Computed values

## LaCoNiAs2 (lanthanum cobalt nickel arsenide) [No. 129]
r²SCAN results
superconducting gap: 0.089 meV
gap spread: 140 %
London penetration depth: 62 nm
coherence length: 710 nm
Sommerfeld coefficient with phonon enhancement: 8.4 mJ/(K² mol of formula units)
states of both spins at Fermi level: 0.49 per eV per atom

## InCuTeS [No. 9]
r²SCAN+rVV10 and r²SCAN results
electron Frohlich coupling: 0.134
electron polaron binding: 3.6 meV
electron polaron mass: 0.080 m_e
hole Frohlich coupling: 0.459
hole polaron binding: 13 meV
mean longitudinal polar phonon: 27 meV

## BaTm2O4 [Pnma], at 600 K
r²SCAN results
frequency below which heat is carried (50%): 58 cm-1
frequency below which heat is carried (90%): 138 cm-1

## SrYCuTe3 [Cmcm]
HSE06 + SOC results
undoped Seebeck coefficient (a, 600 K): -206 μV/K
undoped Seebeck coefficient (a, 900 K): -190 μV/K
undoped Seebeck coefficient (b, 600 K): -82 μV/K
undoped Seebeck coefficient (b, 900 K): -40 μV/K
undoped Seebeck coefficient (c, 600 K): 423 μV/K
undoped Seebeck coefficient (c, 900 K): 302 μV/K

## Sn2Be2As3P [No. 5], at 600 K
r²SCAN results
frequency below which heat is carried in 100 nm grains (50%): 62 cm-1
frequency below which heat is carried in 100 nm grains (90%): 129 cm-1

## ScYSi2O7 [No. 5]
r²SCAN results
volume: 12.2 Å³ per atom

## Cu3PSe3S [Cm], at 300 K
r²SCAN results
lattice thermal conductivity within one 100 nm grain (a): 1.5 W/(m K)
lattice thermal conductivity within one 100 nm grain (b): 1.4 W/(m K)
lattice thermal conductivity within one 100 nm grain (c): 1.5 W/(m K)

## KNaThF6 [P-3]
r²SCAN results
vibrational free energy (50 K): 41 meV/atom
vibrational free energy (100 K): 38 meV/atom
vibrational free energy (200 K): 24 meV/atom
vibrational free energy (298 K): -1 meV/atom
vibrational free energy (600 K): -117 meV/atom
vibrational free energy (1000 K): -329 meV/atom

## Tl3PbCl5 [P41]
HSE06 results
electronic permittivity: 4.45
refractive index: 2.11
birefringence: 0.017
reflectance below the gap: 0.127
electronic polarisability: 32.8 Å³ per formula unit

## PbNiF6 [R-3]
r²SCAN+U results
volume: 13.4 Å³ per atom
lab value: volume 13.71 Å³/atom (diffraction)

## ZnBeSe2 (zinc beryllium selenide) [No. 122]
r²SCAN results
largest Pockels coefficient: 1.24 pm/V
largest n3r: 18.3 pm/V
largest n3r over the permittivity along the field: 2.12 pm/V

## NaCa2Al2(PO4)2(OH)F4·2H2O [No. 11]
r²SCAN results
mean on site force constant (Na): 69 N/m
mean on site force constant (Ca): 128 N/m
mean on site force constant (Al): 363 N/m
mean on site force constant (H): 232 N/m
mean on site force constant (P): 1029 N/m
mean on site force constant (O): 393 N/m